Simulation summary

Nb2VTiS8 [P-3m1, No. 164] was studied in r²SCAN+D3(BJ), where its mass density equals 3.991 g/cm³, its average nearest-neighbor distance ⟨dNN⟩ equals 2.430 Å, its lattice parameter a equals 3.355 Å, its lattice parameter c equals 23.09 Å and its mean bond length between the Nb site and its 6 nearest neighbours equals 2.469 Å.
VNbTi2Si4 [Pmmm, No. 47] was studied in MACE-MPA-0 (machine-learned potential), where its E_f equals -0.43 eV atom⁻¹.
Within PBE0, wurtzite InAs is found to have a mean atomic volume of 28.3 Å³/atom. Experiment gives InAs (F-43m) a volume of 27.79 Å³/atom (diffraction).
Sb4S3Se2Te [P3m1] was studied in MVS, where its conduction-band effective mass equals 0.25 m₀.
Within HSE06, Hg2Mg4STe5 [P3m1, No. 156] (at 1 GPa) is found to have an electronic density of states near the Fermi level (within about 0.4 eV) of 0.163 states/eV per atom.
IrSi [Pm-3m, No. 221] (on the lattice of CoSi) was studied in r²SCAN+SOC, where its electronic density of states near the Fermi level (within about 0.2 eV) equals 0.890 states/eV per atom.
Within TASK, NiCuRb2F6 [Fm-3m, No. 225] is found to have a total magnetic moment per atom of 0.21 μ_B/atom.
Zr4NO [P-421m, No. 113] was studied in r²SCAN, where its calculated band gap equals 0.00 eV.
Within r²SCAN+D3(BJ), CTe2 [Pbcn, No. 60] (remark: doubtful) is found to have a conduction-band effective mass of 0.70 m₀.
Within HSE12s, RuCaSr2O6 [I4/m, No. 87] (-1.6% biaxial strain in the (001) plane) (remark: doubtful) is found to have a calculated band gap of 0.95 eV.
Within non-SCC DFTB+LJ (tight binding), C46H54Si2 [P-1, No. 2] (at 2 GPa) (remark: doubtful) is found to have a conduction-band effective mass of 8.24 m₀.
TiLa3O4Cl5 [Pnma, No. 62] (-1% biaxial strain in the (100) plane) was studied in PBEsol, where its mean atomic volume equals 18.6 Å³/atom.
Within LDA, full-Heusler Co2MnSi (-1% biaxial strain in the (111) plane) is found to have a max. atomic spin moment ms of 2.829 Bohr magnetons, a strain-induced change in total energy of 3.643 meV/atom and a half-trace of the in-plane stress tensor (compression negative) of -5.576 GPa. In experiments on unstrained Co2MnSi (L21, Fm-3m), the ordered moment is 3.6 μB (for Mn).
Within r²SCAN, Sn2Cd3Se2Te3 [C2/m, No. 12] is found to have a lattice parameter a of 14.19 Å, a unit cell dimension b of 4.327 Å, a lattice parameter c of 10.55 Å, a mass density of 6.640 g/cm³, an average nearest-neighbor distance ⟨dNN⟩ of 2.875 Å and a ∠(a, c) of the conventional cell of 120.5 °.
Al4Ni5W [P4/mmm, No. 123] (-1.5% biaxial strain in the (001) plane) was studied in HSE06, where its mean atomic volume equals 11.8 Å³/atom.
Within r²SCAN, Rh2NpGe2 [I4/mmm, No. 139] (+0.5% biaxial strain in the (110) plane) is found to have an electronic density of states near the Fermi level (within about 0.2 eV) of 0.561 states/eV per atom, a spin polarization near the Fermi level of 24.45 % and a max. atomic spin moment ms of 3.907 Bohr magnetons.
Within LDA, IrPd2CoGe8 [C2, No. 5] (at 9 GPa) is found to have an electronic density of states near the Fermi level (within about 0.4 eV) of 0.279 states/eV per atom.
Within LDA, Ca2TeCl2 [P-3m1, No. 164] is found to have an E_f of -2.38 eV atom⁻¹.
ZnBa3As2O [P4/mmm, No. 123] (at 0.5 GPa) was studied in PBE0, where its calculated band gap equals 1.79 eV.
Within PBEsol, Sn2ZnCa2 [C2/m, No. 12] is found to have a mean atomic volume of 25.6 Å³/atom.
Mg2GeO4 [Fd-3m] was studied in optB88-vdW, where its calculated band gap equals 2.80 eV. Experimentally, Mg2GeO4 (spinel, Fd-3m) has an optical gap of 5.1 eV (film, spectroscopic ellipsometry).
Within PBEsol, CoFe3Nb2 [P63/mmc, No. 194] (at 8 GPa) is found to have a calculated band gap of 0.00 eV.
Sn3SeTe2 [Immm, No. 71] (on the lattice of Ge3SeTe2) was studied in r²SCAN, where its average nearest-neighbor distance ⟨dNN⟩ equals 2.884 Å and its mean bond length between the Sn site and its 6 nearest neighbours equals 2.931 Å.
Within LAK, Ta [Cccm, No. 66] is found to have an electronic density of states near the Fermi level (within about 0.2 eV) of 0.738 states/eV per atom.
Within HSE06, Ba2MoWO8 [I-4] (remark: doubtful) is found to have a conduction-band effective mass of 1.75 m₀.
Within HISS, NiLuSi [I41md, No. 109] is found to have a calculated band gap of 0.00 eV.
Within SCAN, GaIn5N3As3 [P3m1, No. 156] (at 5 GPa) is found to have an electronic density of states near the Fermi level (within about 0.4 eV) of 0.273 states/eV per atom.
GaNbHfC [P-6m2, No. 187] (on the lattice of TiNbGaC) was studied in HSEsol, where its calculated band gap equals 0.00 eV.
Sn2CaSe3 [Immm, No. 71] was studied in M06-HF, where its calculated band gap equals 4.58 eV.
Within r²SCAN, MoCs3O3H3 [R3, No. 146] (+1% uniaxial strain along [1-100]) is found to have a conduction-band effective mass of 1.17 m₀.
Bi4CsTe6 [C2/m, No. 12] (-1% biaxial strain in the (100) plane) was studied in r²SCAN, where its conduction-band effective mass equals 0.23 m₀.
Within r²SCAN, LiAgIn2Se4 [I-4] is found to have a mean atomic volume of 27.2 Å³/atom.